Calculated properties

stannite Ag$_{2}$ZnSiS$_{4}$ was studied in r2SCAN, where its lattice constant a equals 5.254 Å, its lattice constant c equals 12.03 Å, its density equals 4.373 g/cm³ and its mean distance to the nearest neighbour equals 2.271 Å. Experiment gives Ag2ZnSiS4 (monoclinic, Pc) a density of 4.366 g/cm³ (calculated from X-ray cell). Within PBEsol, Pd$_{5}$Ni (P4/mmm, No. 123) is found to have a lattice constant a of 2.721 Å, a lattice constant c of 11.29 Å, a density of 11.74 g/cm³ and a mean distance to the nearest neighbour of 2.642 Å. V$_{5}$Al (Cmmm, No. 65) (pressurized to 10 GPa) was studied in r2SCAN, where its lattice constant a equals 4.244 Å, its lattice constant b equals 12.16 Å, its lattice constant c equals 2.999 Å, its density equals 6.045 g/cm³, its mean distance to the nearest neighbour equals 2.480 Å and its shortest distance from Al to its first shell of neighbours equals 2.598 Å. LaAuOS (Cmme) was studied in r2SCAN, where its lattice constant a equals 5.856 Å, its lattice constant b equals 5.868 Å, its lattice constant c equals 9.074 Å, its density equals 8.178 g/cm³ and its mean distance to the nearest neighbour equals 2.381 Å. Within HSE06, Li4SrSb2 (R-3m) is found to have a lattice constant a of 4.697 Å, a lattice constant c of 25.30 Å, a density of 3.699 g/cm³, a mean distance to the nearest neighbour of 2.855 Å, a shortest distance from Sb to its first shell of neighbours of 2.724 Å and a longest distance from Sb to its first shell of neighbours of 3.000 Å. TiSi$_{3}$C$_{4}$ (Pmm2, No. 25) ((001) plane strained biaxially by -0.5%) was studied in r2SCAN, where its lattice constant a equals 3.110 Å, its lattice constant b equals 6.289 Å, its lattice constant c equals 4.479 Å, its density equals 3.414 g/cm³, its mean distance to the nearest neighbour equals 1.901 Å and its shortest distance from Ti to its first shell of neighbours equals 2.004 Å. Within r2SCAN, LaAgSi (I41md) (+2.4% biaxial strain in the (001) plane) is found to have a lattice constant a of 4.427 Å, a lattice constant c of 15.00 Å, a density of 6.212 g/cm³, a mean distance to the nearest neighbour of 2.786 Å, a shortest distance from La to its first shell of neighbours of 3.308 Å and a longest distance from La to its first shell of neighbours of 3.386 Å. B2 ruthenium monoaluminide (Pm$\bar{3}$m, No. 221) (uniaxial [111] strain of -4.5%) was studied in r2SCAN, where its lattice constant a equals 2.960 Å, its density equals 8.216 g/cm³, its mean distance to the nearest neighbour equals 2.466 Å, its shortest distance from Al to its first shell of neighbours equals 2.466 Å, its longest distance from Al to its first shell of neighbours equals 2.595 Å and its mean transverse strain equals 1.087 %. In the lab, unstrained RuAl (Pm-3m) shows a = 2.992 Å (diffraction). In the lab, unstrained RuAl (B2, Pm-3m) shows a density of 7.95 g/cm³. YAsTe (P4/nmm, No. 129) was studied in PBEsol, where its lattice constant a equals 4.021 Å, its lattice constant c equals 8.940 Å, its density equals 6.697 g/cm³, its mean distance to the nearest neighbour equals 2.972 Å, its shortest distance from As to its first shell of neighbours equals 2.843 Å and its longest distance from As to its first shell of neighbours equals 3.026 Å. Within PBEsol, La2Pd2PAsO2 (P4mm) is found to have a lattice constant a of 4.166 Å, a lattice constant c of 8.159 Å, a density of 7.372 g/cm³ and a mean distance to the nearest neighbour of 2.389 Å. Within r2SCAN, IrNi$_{4}$Zn$_{5}$ (P4/mmm, No. 123) is found to have a lattice constant a of 2.924 Å, a lattice constant c of 14.02 Å, a density of 10.45 g/cm³ and a mean distance to the nearest neighbour of 2.485 Å. Within r2SCAN, KBa$_{2}$BiO$_{5}$ (Immm, No. 71) ((010) plane strained biaxially by -1%) is found to have a lattice constant a of 4.237 Å, a lattice constant b of 6.534 Å, a lattice constant c of 12.10 Å, a density of 5.976 g/cm³, a mean distance to the nearest neighbour of 2.330 Å and a shortest distance from K to its first shell of neighbours of 3.200 Å. LaAuGa$_{2}$Al$_{4}$ (P4/mmm, No. 123) was studied in r2SCAN, where its lattice constant a equals 4.364 Å, its lattice constant c equals 8.144 Å, its density equals 6.246 g/cm³ and its mean distance to the nearest neighbour equals 2.654 Å. Within r2SCAN, rock-salt ZnO (Fm-3m) is found to have a lattice constant a of 4.268 Å, a density of 6.955 g/cm³ and a mean distance to the nearest neighbour of 2.134 Å. In the lab, it shows a = 4.28 Å (rock-salt (NaCl), metastable, retained after pressure release, energy-dispersive X-ray diffraction) and a density of 6.91 g/cm³ (rock salt). Within PBEsol, cubic cadmium(II) selenide (F$\bar{4}$3m, No. 216) is found to have a lattice constant a of 6.090 Å, a density of 5.628 g/cm³, a mean distance to the nearest neighbour of 2.637 Å and a shortest distance from Cd to another atom of 2.637 Å. Experimentally, it has a = 6.08 Å (zincblende, 300 K) and a density of 5.66 g/cm³ (zinc blende). Within HSE06+D3, YClBr$_{2}$ (C2/m, No. 12) is found to have a lattice constant a of 7.156 Å, a lattice constant b of 12.05 Å, a lattice constant c of 6.940 Å, a density of 3.341 g/cm³, a mean distance to the nearest neighbour of 2.717 Å and a β of the conventional cell of 109.2 °. SrMnGe (P4/nmm, No. 129) (uniaxial [001] strain of +2%) was studied in PBEsol, where its lattice constant a equals 3.959 Å, its lattice constant c equals 9.218 Å, its density equals 4.947 g/cm³, its mean distance to the nearest neighbour equals 2.663 Å, its shortest distance from Ge to its first shell of neighbours equals 2.419 Å and its longest distance from Ge to its first shell of neighbours equals 2.419 Å. When unstrained SrMnGe (P4/nmm) is measured, a = 4.381 Å (powder, neutron diffraction at low temperature). Within r2SCAN, Hf2RhZn (P4/mmm) is found to have a lattice constant a of 3.298 Å, a lattice constant c of 6.422 Å, a density of 12.48 g/cm³ and a mean distance to the nearest neighbour of 2.823 Å. MgCdSSe (R3m, No. 160) ((0001) plane strained biaxially by -0.75%) was studied in r2SCAN, where its lattice constant a equals 4.133 Å, its lattice constant c equals 20.64 Å, its density equals 4.041 g/cm³, its mean distance to the nearest neighbour equals 2.522 Å, its shortest distance from S to its first shell of neighbours equals 2.488 Å and its longest distance from S to its first shell of neighbours equals 2.545 Å. dimagnesium silicate (Fd$\bar{3}$m, No. 227) (uniaxial [111] strain of +1.5%) was studied in r2SCAN, where its lattice constant a equals 8.076 Å, its density equals 3.549 g/cm³, its mean distance to the nearest neighbour equals 1.781 Å, its shortest distance from Si to its first shell of neighbours equals 1.667 Å, its longest distance from Si to its first shell of neighbours equals 1.671 Å and its mean transverse strain equals -0.300 %. As measured, unstrained Mg2SiO4 (Fd-3m) has a = 8.065 Å (powder X-ray diffraction). As measured, unstrained Mg2SiO4 (γ, ringwoodite, spinel, Fd-3m) has a density of 3.559 g/cm³ (298 K). Within r2SCAN, GeSi$_{3}$ (Cc, No. 9) is found to have a lattice constant a of 9.493 Å, a lattice constant b of 6.718 Å, a lattice constant c of 6.718 Å, a density of 3.437 g/cm³, a mean distance to the nearest neighbour of 2.343 Å and a β of the conventional cell of 135.0 °. Within r2SCAN, Mg2Zn3O5 (I-4m2) (at 1.5 GPa) is found to have a lattice constant a of 3.219 Å, a lattice constant c of 22.63 Å, a density of 4.601 g/cm³, a mean distance to the nearest neighbour of 1.963 Å, a shortest distance from Zn to its first shell of neighbours of 1.970 Å and a longest distance from Zn to its first shell of neighbours of 1.974 Å. Within r2SCAN, CrFe$_{4}$Pd (F$\bar{4}$3m, No. 216) is found to have a lattice constant a of 6.848 Å, a density of 7.896 g/cm³ and a mean distance to the nearest neighbour of 2.551 Å. MgCd4S2Se3 (R3m) (-1.5% uniaxial strain along [0001]) was studied in r2SCAN, where its lattice constant a equals 4.251 Å, its lattice constant c equals 51.23 Å, its density equals 4.815 g/cm³, its mean distance to the nearest neighbour equals 2.567 Å, its shortest distance from Mg to its first shell of neighbours equals 2.531 Å and its longest distance from Mg to its first shell of neighbours equals 2.560 Å.